Computed values

crystal	space group	functional	result
Cs2NaGdCl6	Fm-3m	an estimate of Ce³⁺'s light (r²SCAN+U ΔSCF and a learned potential's force constants, scaled to measurement)	est. Ce(III) 5d-to-4f transition energy in emission 3.47 eV
Zn16GeSi7O32	I-4	r²SCANh	computed band-gap energy (incl. SOC) 4.27 eV; ρ 4.78 g/cc; signed distance to the hull of all other phases (positive above) 17 meV atom⁻¹